Calculated properties

Compound  Space group  Functional  Remark  Result  experimental value
fluorite CdF$_2$  -  LAK  -  longitudinal sound speed 5.17 km s⁻¹; transverse elastic wave velocity 2.47 km s⁻¹; Debye temperature (Θ$_D$) 344 K  longitudinal speed of sound 4.829 km/s (fluorite, 295 K, Hill average of single-crystal constants, ultrasonic pulse), transverse speed of sound 2.26 km/s (fluorite, 295 K, Hill average of single-crystal constants, ultrasonic pulse), Debye temperature 317 K (CaF2 type, 298 K, diffraction, X-ray Debye-Waller factors)
BaZnP2O7  P-1  B3LYP  -  static relative permittivity 9  -
defect chalcopyrite HgIn$_2$Te$_4$  -  PBE  -  calculated E$_g$^dir 0.51 eV  band gap 0.86 eV
monoclinic TiS$_3$  P2$_1$/m, #11  r2SCAN+D4  the highest polar mode's  ν$_{TO}$(Γ) 568 cm-1  -
orthorhombic CsSCN  Pnma, #62  PBEsol  -  a-axis lattice constant 7.950 Å; lattice parameter b 6.247 Å; cell parameter along the c axis 8.262 Å  a = 7.978, b = 6.332, c = 8.332 Å (diffraction, on the paper's own axes)
3C-SiC  F-43m  PBE0  -  orientation-averaged shear modulus G 202 GPa; E (polycrystalline average) 471 GPa; isotropic Poisson's ratio 0.163; C$_{11}$ 418 GPa; C$_{12}$ 141 GPa; C$_{13}$ 141 GPa  shear modulus 168 GPa (β, ZnS type), Young's modulus 400 GPa (β, ceramic), Poisson's ratio 0.21 (β, ceramic), C11 399 GPa (3C, Brillouin spectroscopy), C12 142 GPa (β, single crystal, 298 K)
tetragonal TlS  I4/mcm, #140  r2SCAN+D4  -  atomic volume 27 Å³ per atom  volume 25.76 Å³/atom (diffraction)
B1 ThC  -  PBE  -  formation energy from the elements -0.3 eV/atom  formation enthalpy -123.8 kJ/mol (298 K, standard enthalpy of formation)
Heusler Cu$_2$NiSn  -  r2SCAN  -  a-axis lattice constant 5.996 Å  a = 5.958 Å (Cu2MnAl type)
cubic perovskite SrGeO$_3$  -  revPBE+D3  -  bulk modulus B 166 GPa  bulk modulus 203 GPa (powder, synchrotron X-ray diffraction at 22-55 GPa)
BIBO (BiB$_3$O$_6$)  -  revTPSS  -  atomic volume 12 Å³ per atom  volume 11.13 Å³/atom (diffraction)
monticellite (CaMgSiO$_4$)  Pnma, #62  B3LYP  -  calculated bandgap energy 6.8 eV  -
post-perovskite CaIrO$_3$  -  PBE+D3  -  bulk modulus B 169 GPa  bulk modulus 180.2 GPa (powder, in situ x-ray diffraction under pressure)
perovskite RbMnF3  Pm-3m  PBE+U  of the electrons alone, at long wavelengths  index of refraction 1.54; optical anisotropy Δn 0.000  refractive index 1.483 (powder, at 589 nm, grain immersion)
double perovskite Ba$_2$MgWO$_6$  Fm$\bar{3}$m, #225  r2SCAN+D3  -  calculated bandgap energy 3.3 eV  -
TiMn2  P63/mmc  revPBE  -  atomic volume 13 Å³ per atom  volume 13.27 Å³/atom (diffraction)